Simulation summary

1. rhombohedral MnFeBr4 (R-3m, no. 166), Te substituting for Br (next to 3 Mn), 1 in 16: r²SCAN+rVV10 (remark: doubtful: the cells may be in different spin or electronic states, so their differences needn't come from the stated change) density of electronic states g(E) within roughly 0.4 eV on either side of the Fermi level 0.365 states/eV per atom, electron spin polarization in an energy window around EF -36.95 %
2. Zr2ZnN (R-3m), Sn substituting for Zr, 1 in 14: PET-MAD-S 1.6 (machine-learned potential) substitutional energy 1.62 eV
3. D022 NbAl3, Sc substituting for Al (site 2 of 2), 1 in 27: r²SCAN+SOC density of electronic states g(E) within roughly 0.4 eV on either side of the Fermi level 0.199 states/eV per atom
4. Ca2Ir4ZnGa3 (P-4m2), neutral Ga-on-Ir antisite (site 3 of 3), 30-atom cell, from the pure elements: PBEsol formation energy 0.33 eV
5. monoclinic PbS (P2_1/m, no. 11), Sn substituting for Pb (6-fold site), 1 in 16: r²SCAN+rVV10 substitutional energy 0.31 eV
6. tetragonal Cd4HgTe5 (I-4m2, no. 119), neutral Hg-on-Cd antisite defect (site 1 of 2), 30-atom cell: DD-PBE0+SOC calculated largest spacing between adjacent energy levels near the Fermi level 0.553 eV, calculated energy of the lowest unoccupied state relative to the highest occupied state 0.553 eV; vs experiment: undoped Cd4HgTe5 (alloy, F-43m): band gap 1.05 eV (300 K, optical transmission)
7. trigonal Mg3Cd3S2Se4 (P3m1, no. 156), As substituting for S (next to 4 Mg), 1 in 8: PBEsol total magnetic moment per cell 1 μ_B, maximum local spin moment 0.361 μ_B
8. tetragonal Lu3ScNb4Si4 (I4mm, no. 107): r²SCAN-L density of electronic states g(E) within roughly 0.4 eV on either side of the Fermi level 0.738 states/eV per atom
9. trigonal Pd2Au3In3 (P31m, no. 157), neutral Au-on-Pd antisite defect, 24-atom cell, from the pure elements: HSE06 (remark: doubtful: it includes the strain energy of another functional's geometry) formation energy 1.32 eV
10. orthorhombic Rb2ZnGe (Cmcm, no. 63), neutral Zn-on-Ge antisite defect, 32-atom cell, from the pure elements: HSE06 (remark: doubtful: it includes the strain energy of another functional's geometry) formation energy 1.67 eV
11. rhombohedral RhCoPt2 (10-10) (R-3m, no. 166), 7.8 Å film: LDA WF 5.29 eV
12. monoclinic YLuSi2 (Pm, no. 6): r2SCAN mass per unit volume 6.388 g/cm^3, mean distance to the closest neighbouring atom 2.698 Å, mean nearest-neighbour (NN) distance of yttrium for a coordination number of 7 2.970 Å, mean nearest-neighbour (NN) distance of lutetium for a coordination number of 7 2.963 Å
13. Pd2CuSn (P4/mmm), neutral Sn-on-Pd antisite, 32-atom cell: r²SCAN+D3(BJ)-ATM density of electronic states g(E) within roughly 0.4 eV on either side of the Fermi level 0.411 states/eV per atom
14. monoclinic Ga4NP2As (Cm, no. 8): PET-OMAD-S (machine-learned potential) volume per atom 18.1 Å^3/atom
15. monoclinic MgWO4 (001), 4.9 Å film: PBE0@PBE calculated energy gap 7.03 eV; vs experiment: bulk MgWO4 (wolframite, monoclinic, P2/c): band gap 4.06 eV
16. Nb2Ru3In (P4/mmm), (110) surface, 4.5 Å film: BEEF-vdW density of electronic states g(E) within roughly 0.2 eV on either side of the Fermi level 0.847 states/eV per atom
17. trigonal SrZn2P2 (P-3m1, no. 164): MACE-MPA-0 (machine-learned potential) volume per atom 21.0 Å^3/atom
18. orthorhombic RhCoNi4Al6 (Pmm2, no. 25), Zn substituting for Ni (site 4 of 4), 1 in 8: PBEsol density of electronic states g(E) within roughly 0.4 eV on either side of the Fermi level 0.449 states/eV per atom, electron spin polarization in an energy window around EF -1.49 %, total magnetic moment per cell 0.946 μ_B, maximum local spin moment 0.416 μ_B
19. tetragonal VPd5Au2 (I4/mmm, no. 139), neutral vacant vanadium site, 32-atom cell: r2SCAN average outward movement of the atoms coordinating the defect site 0.018 Å, maximum change in position of a host atom 0.067 Å
20. anti-ThCr2Si2-type La2BiO2, Hf substituting for Bi, 20% Hf: r2SCAN ⟨dNN⟩ (dopant site, 20-fold coordination) 3.889 Å, lattice volume change on a per-atom basis 5.528 %
21. CoTeI, freestanding sheet: r²SCAN+rVV10 WF 5.31 eV
22. monoclinic Y25Sb5Se18Cl2 (C2, no. 5), close pair: PBEsol density of electronic states g(E) within roughly 0.4 eV on either side of the Fermi level 0.489 states/eV per atom
23. monoclinic Hf2NiGeSi (010) (C2/m, no. 12), 3.9 Å film: HSE06 WF 4.38 eV
24. monoclinic TeS2 (C2, no. 5): rVV10 shear modulus (VRH average) 12.75 GPa, Young's modulus (Voigt–Reuss–Hill average) 32.28 GPa, Poisson's ratio (Voigt–Reuss–Hill average) 0.266, polycrystalline longitudinal elastic wave velocity vl 3.181 km s⁻¹, aggregate shear-wave velocity VS 1.797 km s⁻¹, elastic Debye temperature θD 198.6 K
25. α-Ga2O3 (R-3c), P substituting for O, 1 in 24: r²SCAN+D3(BJ) total magnetic moment per cell 1 μ_B, maximum local spin moment 0.369 μ_B
26. tetragonal Nb2Co (101) (I4/mcm, no. 140), 5.7 Å film: HISS+SOC WF 4.06 eV
27. orthorhombic CsKMgCdSb2 (Pmm2, no. 25): MACE-MPA-0 (machine-learned potential) volume per atom 35.9 Å^3/atom
28. tetragonal NbV5Ni2 (P-4m2, no. 115): HSE06 density of electronic states g(E) within roughly 0.4 eV on either side of the Fermi level 0.812 states/eV per atom, ΔE_mix vs. Pm-3n V3Ni and Pm-3n Nb3Ni 34.57 meV per atom
29. TaMn3Cr2 (Cmmm): PET-OMat-S (machine-learned potential) aggregate shear-wave velocity VS 3.013 km s⁻¹, elastic Debye temperature θD 432.6 K
30. LaAuGe (P-6m2), (11-20) surface, 6.6 Å film: r2SCAN WF 3.78 eV
31. Hf3ZrN (Pm-3m), O substituting for N, 1 in 8: r²SCAN+SOC density of electronic states g(E) within roughly 0.4 eV on either side of the Fermi level 0.779 states/eV per atom
32. tetragonal FeRh4 (101) (I4/mmm, no. 139), 7.9 Å film: r2SCAN (remark: not the ground state; doubtful) density of electronic states g(E) within roughly 0.2 eV on either side of the Fermi level 1.267 states/eV per atom, electron spin polarization in an energy window around EF 1.49 %, maximum local spin moment 3.416 μ_B